DFT results

PET-OMat-S (machine-learned potential) run on CSi3 (P3m1) finished: atomic volume = 14.8 Å³/atom
DFT (PBE) run on cubic Cs3Sb, +2.4% equibiaxial strain in (110) finished: lowest zone-center optical phonon frequency (negative if imaginary) = 24.56 cm-1
r2SCAN meta-GGA run on HfSi (Cmmm), in the NbSi lattice finished: mean NN distance = 2.591 Å, ⟨dNN⟩ (Hf site, 4-fold coordination) = 2.591 Å
MACE-MPA-0 (machine-learned potential) run on IrSn4 (Ccce) finished: atomic volume = 23.6 Å³/atom [experiment: IrSn4 (I41/acd): volume = 22.66 Å³/atom (diffraction)]
HSE06@PBE run on GaAlO3 (Cm) finished: calculated electronic band gap = 4.97 eV [experiment: GaAlO3 (alloy, R-3c): band gap = 6.45 eV (film, XPS energy-loss onset)]
HSE06@PBE run on Ga5AlPAs5 (P3m1), +1% [1-100] uniaxial strain finished: calculated electronic band gap = 1.13 eV
DFT (PBE) run on Hf2TaNbC4 (P2/m) finished: calculated electronic band gap = 0.00 eV
revPBE+D3(BJ) run on Sn (Imma) finished: electronic density of states near the Fermi level (within about 0.4 eV) = 0.476 states/eV per atom
PET-MAD-S 1.6 (machine-learned potential) run on MgGeSSe (R3m) finished: G_Hill = 26.55 GPa, Hill-averaged Young's modulus = 69.63 GPa, elastic stiffness coefficient c11 = 105.7 GPa, elastic stiffness coefficient c12 = 46.21 GPa, elastic stiffness coefficient c13 = 35.63 GPa, elastic stiffness coefficient c33 = 108.2 GPa
HSE06@PBE run on AlAs, sheet finished: calculated electronic band gap = 2.07 eV
SevenNet-0 (machine-learned potential) run on Fe4PtNi3 (C2/m) finished: G_Hill = 50.09 GPa, Hill-averaged Young's modulus = 134.8 GPa
MACE-MPA-0 (machine-learned potential) run on Ni3SnBi (P-6m2) (remark: without LO-TO splitting) finished: highest phonon wavenumber at q = 0 (without LO–TO splitting) = 227 cm-1
DFT (PBE) run on ScLaInAlO6 (R3) finished: me* = 0.45 m_e
DFT (PBE) run on ordered Sn0.125Si0.375Ge0.5 (Pmm2) finished: calculated lowest direct band-gap energy E_dir = 0.439 eV
DFT (PBE) run on AlB2 (P6/mmm) finished: lowest zone-center optical phonon frequency (negative if imaginary) = 287.4 cm-1
SCAN run on GeO2 (I41/amd) finished: calculated lowest direct band-gap energy E_dir = 2.975 eV [experiment: GeO2 (rutile, P42/mnm): band gap = 4.68 eV (10 K, optical absorption)]
GFN1-xTB (tight binding) run on ordered Ge0.125Si0.875C (P3m1) finished: me* = 0.55 m_e
DFT (PBEsol) run on Zr2CoNiIn (Cmmm) finished: ΔEf = -0.49 eV per atom
r2SCAN meta-GGA run on PdNiGeSi (Pm) finished: shortest Ge–neighbor distance in the first coordination shell = 2.369 Å, first-shell Ge bond distance (max.) = 2.814 Å
DFT (PBEsol) run on cubic BAs finished: calculated lowest direct band-gap energy E_dir = 3.258 eV [experiment: smallest direct gap = 4.12 eV (298 K, ellipsometry)]
AM05 run on ZrCuSi2 (P4/nmm), -3% biaxial strain in the (001) plane, other dimensions held finished: electronic density of states near the Fermi level (within about 0.2 eV) = 0.391 states/eV per atom, E_strain = 31.73 meV per atom, direction-averaged in-plane stress σip (positive for tension) = -12.20 GPa
PBE0 run on ordered Cd0.5Zn0.5Te (P-4m2) finished: calculated electronic band gap = 2.38 eV
r2SCAN meta-GGA run on Ir2GaPb (P-6m2), in the Ir2GaSb lattice finished: calculated electronic band gap = 0.00 eV
DFT (PBEsol) run on Mo6RhPt (P4/mmm) finished: electronic density of states near the Fermi level (within about 0.2 eV) = 0.938 states/eV per atom
revTPSS run on BiAlO3 (R3m) finished: atomic volume = 11.1 Å³/atom
DFT (PBE) run on LaLuO3 (P3m1) (remark: doubtful) finished: me* = 1.28 m_e
DFT (PBEsol) run on HfO2 (P42/nmc), +2% [001] uniaxial strain (remark: without LO-TO splitting) finished: highest phonon wavenumber at q = 0 (without LO–TO splitting) = 678 cm-1 [experiment: unstrained HfO2 (monoclinic, P21/c): highest zone-centre phonon = 774 cm⁻¹ (highest Raman-active mode, Raman spectroscopy)]
DFT (PBEsol) run on ZrTi2VC4 (Pmmm) finished: calculated electronic band gap = 0.00 eV
DFT (PBEsol) run on ordered Ge0.75Si0.25 (C2/m), -1.6% equibiaxial strain in (100) (remark: without LO-TO splitting) finished: highest phonon wavenumber at q = 0 (without LO–TO splitting) = 470 cm-1
rev-vdW-DF2 run on SnS (Imm2), -2.4% equibiaxial strain in (010) finished: atomic volume = 23.6 Å³/atom [experiment: unstrained SnS (Pnma): volume = 24.31 Å³/atom (diffraction)]
PET-OMat-S (machine-learned potential) run on C15 HfCo2, +3% [001] uniaxial strain finished: atomic volume = 13.6 Å³/atom [experiment: unstrained HfCo2 (Fd-3m): volume = 13.68 Å³/atom (diffraction)]
revTPSS run on RuPd (R-3m) finished: electronic density of states near the Fermi level (within about 0.2 eV) = 1.396 states/eV per atom, Fermi-surface average of vF = 3.870 10⁵ m/s